zirconium platinum germanide (Zr2PtGe2) in P4/mbm
functional: HISS
calculated bandgap: 0.00 eV

Ni6SnSe2 in I4mm, (100) surface, 3.6 Å film
functional: hybrid DFT (HSE06)
E_vac − EF: 4.61 eV

Sr2BaCa3N2Sb2 in Fmmm
functional: r2SCAN+D3(BJ)-ATM
directionally averaged hole effective mass (harmonic mean): 0.266 m0
ΔE_mix vs. P4/mmm SrCa2NSb and P4/mmm SrBa2NSb: 26.40 meV/atom

scandium rhodium aluminum silicide (Sc3RhAl3Si2) in P-62m, (10-10) surface, 11.4 Å thin film
functional: hybrid DFT (HSE06)
E_vac − EF: 3.42 eV

GaBNP in C2/m, 2D form, 2 layers thick
functional: r2SCAN+D3(BJ)
VBM depth below vacuum: 5.54 eV

YScAlIn3Te6 in C2
functional: hybrid DFT (HSE06)
average DOS within approximately ±0.4 eV of the Fermi level: 0.155 states/eV per atom

Mg4VO5 in I4/m, (001) surface, 4.2 Å film
functional: hybrid DFT (HSE06)
remark: not the ground state
VBM depth below vacuum: 2.97 eV

TaSn3S8 in P-3m1, As substituting for S (site 4 of 4), 1 in 24
functional: PET-MAD-S 1.6 (machine-learned potential)
remark: doubtful: it includes the strain energy of another functional's geometry
substitution energy E_sub: 2.29 eV

Ca-Pt-Al-Sn compound Ca3PtAl3Sn2 in P-62m, (10-10) surface, 18.8 Å thin film
functional: vdW-DF3-opt1
E_vac − EF: 3.48 eV

ordered InSe0.5S0.5(1 1 0) in Pmn2_1, 7.6 Å thin film
functional: HSE12
EA: 4.51 eV

Ba-Zn-Cd compound Ba5Zn4Cd2 in Amm2
functional: PET-OMat-S (machine-learned potential)
G_VRH: 7.18 GPa
polycrystalline Young's modulus (Hill): 19.05 GPa
maximum phonon frequency at Γ (simulation cell): 147.9 cm⁻¹
ΔE_mix vs. P-6m2 Ba5Zn6 and P-6m2 Ba5Cd6: -6.472 meV/atom
Poisson's ratio νH in the Hill approximation: 0.327
polycrystalline longitudinal sound velocity: 2.313 km/s

La-Ir-Sn compound LaIrSn in P-62m, (10-10) surface, 6.4 Å thin film
functional: DFT (PBEsol)
E_vac − EF: 2.58 eV

niobium carbide (Nb2C) in P-3m1, substitutional Cd on the Nb site, 1 out of 18
functional: DFT (r2SCAN)
lattice parameter along the a axis: 3.140 Å
cell length c: 4.991 Å
average of the 3 shortest interatomic distances from the doping site: 2.451 Å
per-atom volume change ΔV/V0: 0.656 %

Hf6Fe5Co in Immm
functional: DFT (PBEsol)
average DOS within approximately ±0.4 eV of the Fermi level: 0.612 states/eV per atom
spin polarization near the Fermi level: 22.41 %
largest atomic spin magnetic moment: 0.678 Bohr magnetons

francium iridium fluoride (Fr3IrF6) in Fm-3m, neutral Fr-site vacancy (12-fold site), supercell of 40 atoms
functional: DD-r2SCANH
remark: doubtful: the run may have ended in a false, metastable or unconverged electronic or spin state
calculated largest Eg near the Fermi energy: 2.046 eV
calculated energy of the lowest unoccupied state relative to the highest occupied state: 1.711 eV

Co-Ag-Cu compound Co3Ag3Cu2 in R3m
functional: r2SCAN+rVV10
remark: doubtful: it includes the strain energy of another functional's geometry
enthalpy of formation: 0.25 eV per atom

MgTe in Fm-3m
functional: hybrid DFT (HSE06)
bulk modulus: 51 GPa

LaTaN2O(0 1 0) in Pbcm, 8.4 Å thin film
functional: HISS
calculated bandgap: 3.31 eV
experimental value: bulk LaTaN2O (C2/m): band gap 1.99 eV (powder, diffuse reflectance)

Mg-Y-Cu compound Mg3YCu8 in Cm, neutral Mg-on-Cu antisite defect (site 4 of 4), supercell of 36 atoms
functional: r2SCAN+SOC
average DOS within approximately ±0.4 eV of the Fermi level: 0.439 states/eV per atom

Ni-Cu-Al compound Ni5CuAl4 in P4/mmm, (1 0 1) surface, 11.3 Å thin film
functional: hybrid DFT (HSE06)
calculated bandgap: 0.00 eV

Si2Se in Cmcm
functional: r2SCAN+rVV10
lattice parameter along the a axis: 3.910 Å
b-axis lattice constant: 19.44 Å
cell length c: 3.607 Å
ρ_calc: 3.275 g/cc
mean nearest-neighbour (NN) spacing: 2.316 Å
average interlayer spacing: 9.718 Å

Pt-Ag-Bi compound PtAgBi6 in R-3
functional: DFT (r2SCAN)
mean atomic volume: 29.3 Å³ per atom

Al2S2Te in I4_1md
functional: B1WC
calculated bandgap: 3.62 eV

Zr2InAl in I-4m2, (100) surface, 8.3 Å film
functional: TM
E_vac − EF: 3.82 eV

scandium indium aluminum nitride (Sc4InAlN6) in P2/m, neutral Sc-site vacancy (site 1 of 2), 24-atom host supercell, chemical potentials taken from the elemental phases
functional: hybrid DFT (HSE06)
remark: doubtful: it includes the strain energy of another functional's geometry
defect formation energy: 10.89 eV

ordered Sn0.4Ge0.2Si0.4 in C2/m
functional: MS-B86bl
remark: doubtful
average DOS within approximately ±0.4 eV of the Fermi level: 0.145 states/eV per atom

Y-Rh-Pd-Ga compound YRh2PdGa4 in R-3m, (11-20) surface, 4.2 Å thin film
functional: DFT (r2SCAN)
average DOS within approximately ±0.2 eV of the Fermi level: 0.553 states/eV per atom

La-Ir-Al-Sn compound La2Ir4AlSn3 in P-4m2, neutral interstitial H, supercell of 30 atoms
functional: DFT (PBEsol)
average DOS within approximately ±0.4 eV of the Fermi level: 0.573 states/eV per atom

uranium titanium oxide (UTi2O6) in C2/m, substitutional Sc on the Ti site, 1 out of 8
functional: MACE-MPA-0 (machine-learned potential)
substitution energy E_sub: -1.44 eV

Ti-Ta-Sn compound Ti2TaSn in P4_2/mmc, neutral Ti-on-Ta antisite defect, supercell of 32 atoms
functional: DFT (PBEsol)
average DOS within approximately ±0.4 eV of the Fermi level: 1.399 states/eV per atom

Ti-Rh-Pt compound Ti3RhPt2 in P4/mmm
functional: DFT (PBEsol)
average DOS within approximately ±0.2 eV of the Fermi level: 1.084 states/eV per atom
G_VRH: 76.34 GPa
polycrystalline Young's modulus (Hill): 204.8 GPa
elastic tensor component C11: 326.1 GPa
elastic tensor component C12: 145.4 GPa
elastic tensor component C13: 162.8 GPa

Sn2S2TeSe in Pmc2_1
functional: r2SCAN+D3(BJ)
enthalpy of formation: -0.40 eV per atom